HSE06 predicts that Mo₂O₅ (I4̄) has a maximum on-site magnetic moment of 0.70 μ_B and a net magnetization of 0.05 T.

PBEsol, with the gap widened to HSE06's gives rock-salt BaO (Fm-3m) an optical dielectric constant ε∞ with the gap opened to match HSE06 of 3.7 and a static relative permittivity εr with the bandgap opened to match HSE06 of 297.4.

perturbation theory (r2SCAN) predicts that NbSe₂Br₂ (P1̄) has a clamped-ion permittivity ε∞ used for AMSET transport calculations of 6.1.

a photodiode's simulation (drift-diffusion, with HSE06's gap and AMSET on r2SCAN's bands) predicts that ZrGeTe4 (Cmc21) has a photodiode cut-off frequency of 4.43 GHz, a bandwidth × quantum efficiency of 4.43 GHz, a saturation photocurrent density of 293.7 A/cm² and a photodiode quantum efficiency (QE) at 780 nm of 100 %.

r²SCAN gives Mg₆IrBi₂ (P6̄2m) a ΔEf of -0.29 eV/atom.

r²SCAN predicts that K₂GeSi₆O₁₅ (P1̄) has an incompressibility of 76 GPa.

r2SCAN+rVV10 predicts that Ag₃GeTe₄ (Pm3̄m) has a calculated bandgap energy of 0.00 eV.

perturbation theory (r2SCAN) predicts that NaInCl₃ (P2₁) (temperature: 900, bands: hse06, carriers: electrons, doping: 19) has a clamped-ion permittivity ε∞ used for AMSET transport calculations of 3.2.

r2SCAN+rVV10 predicts that CuZnBeInSe4 (I-4) has an incompressibility of 70 GPa.

r2SCAN+rVV10 predicts that Sr₃As₄ (Fdd2) has a ΔEf of -1.16 eV/atom.

Boltzmann equation in r2SCAN predicts that CuAuS (Cmcm) (temperature: 100) has a Tr(κL)/3 at 100 K from DFT (r2SCAN) and the Boltzmann transport equation of 10.32 W m-1 K-1, a lattice thermal conductivity along the least conductive direction at 100 K (BTE, r2SCAN) of 5.75 W m-1 K-1, a r2SCAN Boltzmann-transport lattice thermal conductivity anisotropy (highest/lowest direction) at 100 K of 2.46, an average phonon linewidth-to-frequency ratio at 100 K from the Boltzmann transport equation with r2SCAN of 0.77 % and a wave-like tunneling fraction of the lattice thermal conductivity at 100 K from the Boltzmann transport equation with r2SCAN of 0.37 %.

r²SCAN gives TaAlGe (Fdd2) an incompressibility of 159 GPa.

r2SCAN+rVV10 gives the (0001) surface of Y₃Pd₂ (R3̄) an electron work function of 3.25 eV.

HSE06+D3 gives (CH3NH3)2ZnCl4 (Cmce) a cell volume per atom of 11.5 Å³ per atom.

anisotropic Eliashberg theory in r2SCAN predicts that MgZr₄C₃ (R3̄m) has a superconducting transition temperature from anisotropic Eliashberg theory in r2SCAN, including any correction for spin-orbit coupling of 0.0 K.

HSE06+D3 predicts that KInO2 (R-3m) has a calculated bandgap energy of 3.96 eV.

r2SCAN+rVV10 predicts that the (021) surface of Zn₃Al₂Te₆ (C2) has a surface energy of 0.50 J/m2.

HSE06 gives Zn₃Te₂Se (Cc) a calculated bandgap energy of 2.23 eV.

an optimally tuned hybrid (PBE-based, with a spin-orbit correction) predicts that monoclinic Cu₂SiS₃ has a calculated Eg^dir − Eg (optimally tuned hybrid) of 0.00 eV.

r2SCAN+rVV10 gives Cu₃Ta₇O₁₉ (P6₃/m) a cell volume per atom of 11.6 Å³ per atom.

r²SCAN gives the (012) surface of TaRhP (Pnma) a surface energy of 1.87 J/m2.

r²SCAN gives chalcopyrite BeSnP₂ (temperature: 300, carriers: holes, doping: 19) an effective PO phonon energy ħω_PO of 39 meV and a longitudinal (P-wave) modulus fed into AMSET of 153 GPa.

r2SCAN+rVV10 predicts that cadmoselite (CdSe) has a max. principal κL (300 K, BTE, r2SCAN) of 5.73 W m-1 K-1.

r²SCAN gives BaGa₄O₇ (Pnma) a calculated bandgap energy of 3.50 eV.

r²SCAN predicts that the (131) surface of LiLa₄AlO₈ (Cmmm) has a valence band maximum below the vacuum level of 5.82 eV.

the Boltzmann equation for a metal (r2SCAN, scaled by Ziman's formula, with PBEsol's spin-orbit correction) gives B11 TiAu (P4/nmm) a Ziman resistivity ρe-ph at T = 77 K of 2.82 μΩ-cm.

r2SCANh predicts that LaPaS₄ (R3̄m) has a calculated bandgap energy of 2.54 eV.

r²SCAN predicts that the (110) surface of Ga₈BiAs₇ (F4̄3m) has a surface energy of 0.61 J/m2.

r²SCAN predicts that the (221) surface of Pd₁₃Te₂ (P1̄) has a surface energy of 1.22 J/m2.

r²SCAN gives La₅Sn₄ (Cmce) a cell volume per atom of 33.9 Å³ per atom. As measured, La5Sn4 (Pnma) has a volume of 32.83 Å³/atom (diffraction).

r2SCAN+rVV10 gives Sr₉Bi₃N₂ (P3̄m1) an incompressibility of 36 GPa.

Eliashberg theory (on r2SCAN's linear response, with PBEsol's spin-orbit correction) predicts that La₂Au₃Al₄Ge (P4mm) (spin-orbit: if heavy) has an isotropic Eliashberg Tc (r2SCAN, SOC-corrected where applicable) of 0.7 K, a superconducting transition temperature from anisotropic Eliashberg theory in r2SCAN, including any correction for spin-orbit coupling of 0.9 K, a dimensionless e-ph coupling constant of 0.477, a logarithmic average phonon frequency ω_log of 13.3 meV, a γ (r2SCAN, with SOC correction if any) of 14.08 mJ/(mol K²) and a r2SCAN London penetration depth λL in the clean limit, including any SOC correction of 64 nm.